{"compound": "β-Si3N4", "space_group": "P63/m", "system": "+1% uniaxial strain along [0001], other dimensions held", "observed": "unstrained Si3N4 (P63/m): highest zone-centre phonon 1047 cm⁻¹ (Raman)", "method": "PBE", "remark": "without LO-TO splitting", "ω_max(Γ) [cm^-1]": 1015}
{"compound": "NbPdSe₆Ta", "system": "2D slab, +4.8% biaxial strain in its plane", "method": "PET-OMat-S (machine-learned potential)", "E_strain [meV atom⁻¹]": 42.46, "mean in-plane 2D stress (positive = tensile) [N/m]": 3.651}
{"compound": "Zn4SnSiO8", "space_group": "I-4", "system": "on the lattice of Zn4GeSiO8", "method": "PBE", "electron effective mass m* [m0]": 0.27}
{"compound": "B2 MgY", "space_group": "Pm3̄m", "system": "started as CsCl type", "observed": "bulk modulus 42 GPa (Voigt average from measured stiffnesses)", "method": "MEAM (force field)", "bulk modulus K [GPa]": 45}
{"compound": "L12 Ir₃Zr", "system": "+1% biaxial strain in the (001) plane", "method": "MACE-MPA-0 (machine-learned potential)", "E_strain [meV atom⁻¹]": 4.204, "mean in-plane stress σ_∥ (positive = tensile) [GPa]": 4.167}
{"compound": "ZrWSe2Te2", "space_group": "P2/m", "method": "rVV10", "density of states within about 0.2 eV of the Fermi energy [states/eV per atom]": 0.559}
{"compound": "In₂NSe", "space_group": "R3̄m", "system": "on the lattice of In2NTe", "method": "PBE", "mean nearest-neighbour (NN) spacing [Å]": 2.666, "mean Se-site bond distance (CN = 6) [Å]": 2.981}
{"compound": "CrN₅Ti₄", "space_group": "R3̄m", "system": "at 12 GPa", "method": "PBE", "average volume per atom [Å^3/atom]": 9}
{"compound": "Au₂Sr", "space_group": "P6/mmm", "system": "-1% biaxial strain in the (0001) plane", "method": "PBE+D3(BJ)", "frequency of the lowest Γ-point optical mode (negative values denote imaginary frequencies) [cm^-1]": 48.48}
{"compound": "AlBiO₃", "space_group": "R3m", "system": "-1.2% biaxial strain in the (0001) plane", "method": "r2SCAN", "E_strain [meV atom⁻¹]": 4.418, "mean in-plane stress σ_∥ (positive = tensile) [GPa]": -5.000}
{"compound": "ordered In₀.₅Al₀.₅P₀.₅Sb₀.₅", "space_group": "R3m", "method": "PET-OMat-S (machine-learned potential)", "bulk modulus K [GPa]": 53}
{"compound": "CoCuNi₆", "space_group": "P4/mmm", "system": "+1.6% uniaxial strain along [001]", "method": "PBEsol", "unit-cell edge length a [Å]": 3.455, "cell length c [Å]": 7.059, "crystallographic density D_x [g/cc]": 9.356, "mean nearest-neighbour (NN) spacing [Å]": 2.443, "shortest Cu–neighbor distance in the first coordination shell [Å]": 2.443, "longest Cu bond length in the first coordination shell [Å]": 2.491}
{"compound": "hexagonal GaInO₃", "space_group": "P6₃/mmc", "system": "at 1.5 GPa", "method": "PBEsol", "harmonic average of the effective mass of holes over crystal directions [m0]": 1.570}
{"compound": "ordered MnGa₀.₅Al₀.₅", "space_group": "Pmmm", "system": "spins ferromagnetic", "method": "LDA", "calculated bandgap energy [eV]": 0.0}
{"compound": "AlGa₄TaTi₄", "space_group": "C2/m", "method": "SevenNet-l3i5 (machine-learned potential)", "average volume per atom [Å^3/atom]": 16}
{"compound": "AuLuSn", "space_group": "F4̄3m", "observed": "a = 6.563 Å (MgAgAs type, X-ray powder diffraction)", "method": "PBE", "unit-cell edge length a [Å]": 6.660, "crystallographic density D_x [g/cc]": 11.03, "mean nearest-neighbour (NN) spacing [Å]": 2.884}
{"compound": "SbScSe₃", "system": "2D slab", "method": "PBEsol", "harmonic average of the effective mass of holes over crystal directions [m0]": 0.388}
{"compound": "Ca₃O₄Zn", "space_group": "Pm3̄m", "method": "MACE-MPA-0+D3(BJ) (machine-learned potential)", "polycrystalline longitudinal sound velocity [km s⁻¹]": 7.484, "transverse sound velocity v_t of the polycrystalline aggregate [km s⁻¹]": 4.369, "elastic Debye temperature θ_D [K]": 616.6}
{"compound": "AlIn2Ga3N6", "space_group": "Cm", "system": "+0.5% uniaxial strain along [100]", "method": "PBE", "longest Ga bond length in the first coordination shell [Å]": 2.040, "mean lateral strain ε_lat [%]": -0.127}
{"compound": "ordered InP₀.₆As₀.₄", "space_group": "R3m", "method": "r2SCAN+D4", "harmonic average of the effective mass of holes over crystal directions [m0]": 0.115}
{"compound": "STaTe", "space_group": "R3m", "method": "PBE+D3(BJ)", "average volume per atom [Å^3/atom]": 22}
{"compound": "Hf2WTiO8", "space_group": "Pm", "system": "-2.4% biaxial strain in the (001) plane, other dimensions held", "method": "PBEsol", "density of states within about 0.4 eV of the Fermi energy [states/eV per atom]": 0.349, "highest spin moment of any atom [μB]": 0.000, "E_strain [meV atom⁻¹]": 22.66, "mean in-plane stress σ_∥ (positive = tensile) [GPa]": -13.21}
{"compound": "wurtzite BN", "system": "-1.5% uniaxial strain along [0001]", "observed": "unstrained BN (F-43m): volume 5.91 Å³/atom (diffraction)", "method": "PBE", "average volume per atom [Å^3/atom]": 6}
{"compound": "SrSnTi2O6", "space_group": "P4/mmm", "system": "at 2 GPa", "method": "HSE06", "calculated bandgap energy [eV]": 2.5}
{"compound": "MnPdCoCu5", "space_group": "Pmm2", "method": "PET-OMat-S (machine-learned potential)", "frequency of the lowest Γ-point optical mode (negative values denote imaginary frequencies) [cm^-1]": 112.5}
{"compound": "ordered Hf₀.₅Ti₀.₅O₂", "space_group": "Pmc2₁", "method": "PBEsol", "remark": "doubtful", "harmonic average of the effective mass of holes over crystal directions [m0]": 3.663}
{"compound": "ClLiNiO₆", "space_group": "P312", "method": "r2SCAN", "calculated bandgap energy [eV]": 1.4}
{"compound": "ordered ScGa₀.₅Al₀.₅S₃", "space_group": "Cm", "method": "LDA", "formation energy [eV/atom]": -1.5}
{"compound": "NbTi3O8", "space_group": "C222", "method": "PBE", "formation energy [eV/atom]": -2.9}
{"compound": "Li2TaNbO6", "space_group": "R3", "system": "-2.25% biaxial strain in the (11-20) plane", "method": "HSE06@PBE", "calculated bandgap energy [eV]": 5.5}
{"compound": "NbPtS₄", "system": "2D slab, +1.2% biaxial strain in its plane", "method": "PET-OMat-S (machine-learned potential)", "E_strain [meV atom⁻¹]": 1.904, "mean in-plane 2D stress (positive = tensile) [N/m]": 0.712}
{"compound": "NbS₄W", "space_group": "P6̄m2", "method": "PBE+D3(BJ)", "average volume per atom [Å^3/atom]": 18}